Crystal  Symmetry  Case  Functional  Remark  Result  experiment
Al2BaO6Sn  P4/mmm  -  MACE-MPA-0 (machine-learned potential)  -  volume 11 Å³ per atom  -
Fe6Ge4Si2Ti  P6/mmm  under uniaxial strain of +1.5% in the [1-100] direction  PET-OMat-S (machine-learned potential)  -  volume 13 Å³ per atom  -
AlAsB5P5  P3m1  under uniaxial strain of -3% in the [11-20] direction  GFN1-xTB (tight binding)  -  energy relative to the unstrained cell 10.55 meV/atom; uniaxial stress, positive in tension -8.396 GPa  -
4H-SnS2  P63mc  at 8 GPa  rev-vdW-DF2  -  median energy of the optical transitions 4.564 eV  -
BiO6Ti2Y  I4mm  -  DFT (PBEsol)  -  energy of formation -2.6 eV per atom  -
CuNi2Sn3  R-3c  -  r2SCAN meta-GGA  -  density of states within about 0.4 eV of the Fermi level 0.452 states/eV per atom; shear modulus (Hill average) 48.70 GPa; Young's modulus (Hill average) 128.0 GPa; elastic constant C11 161.3 GPa; elastic constant C12 98.33 GPa; elastic constant C13 84.86 GPa  -
BaS4Sr3  P4/mmm  -  HSE06 hybrid DFT  doubtful: it includes the strain energy of another functional's geometry  energy of formation -2.3 eV per atom  -
La4BiSbSe2  P2/m  -  DFT (PBEsol)  -  energy of formation -1.6 eV per atom  -
Ni2BiCuIn8  P422  -  HSE06 hybrid DFT  -  energy of formation 0.0 eV per atom  -
Al4Hf4NiPd7  P-43m  -  r2SCAN meta-GGA  -  density of states within about 0.4 eV of the Fermi level 0.536 states/eV per atom  -
TaCo4Cu  F-43m  -  DFT (PBEsol)  -  density of states within about 0.2 eV of the Fermi level 1.341 states/eV per atom; spin polarisation near the Fermi level -53.23 %; largest spin moment on one atom 0.743 μB  -
InKP2S7  C2  at 0.5 gigapascals  r2SCAN meta-GGA  -  volume 25 Å³ per atom  InKP2S7 (C2) at ambient pressure: volume = 24.74 Å³/atom (diffraction)
dhcp aluminum  -  -  r2SCAN meta-GGA  -  lowest optical phonon at the zone centre (negative if imaginary) 96.43 cm⁻¹  -
Te8W5  C2/m  under uniaxial strain of +0.75% in the [001] direction  DFT (PBEsol)  -  density of states within about 0.4 eV of the Fermi level 0.570 states/eV per atom; energy relative to the unstrained cell 0.543 meV/atom; uniaxial stress, positive in tension 0.941 GPa  -
Cr7Ni  Im-3m  -  DFT-LDA  -  net moment 0.0 μB per atom  -
cobalt oxyfluoride  P4_12_12  ++−− spin pattern  HSE06 hybrid DFT  doubtful  calculated band gap 1.9 eV  -
K2NaLaF6  I4/m  -  r2SCAN meta-GGA  -  volume 18 Å³ per atom  -
Se4TiZr  P2/m  -  r²SCAN+D3(BJ)  -  lattice constant a 6.089 Å; lattice constant b 3.669 Å; lattice constant c 6.359 Å; density 5.317 g/cm³; mean distance to the nearest neighbour 2.589 Å; β of the conventional cell 90.05 °  -
HfZrTi6N8  Fmmm  -  revTPSS  -  calculated band gap 0.0 eV  -
Al5Sb3Se3  Pmm2  under uniaxial strain of +0.8% in the [010] direction  DFT (PBEsol)  -  hole mass (harmonic mean over directions) 0.261 m_e; energy relative to the unstrained cell 0.357 meV/atom; uniaxial stress, positive in tension 0.534 GPa  -
M'-lutetium tantalate  P2/c  -  DFT (PBEsol)  -  volume 12 Å³ per atom  volume = 11.92 Å³/atom (diffraction)
Au6Ba2GeSi  P4mm  -  DFT (PBEsol)  -  volume 22 Å³ per atom  -
CCl3F3Si  C2/m  -  optB88-vdW  -  volume 19 Å³ per atom  volume = 21.24 Å³/atom (diffraction)
RaSrBiSbO6  F-43m  -  MS-PBEl  -  energy of formation -1.9 eV per atom  -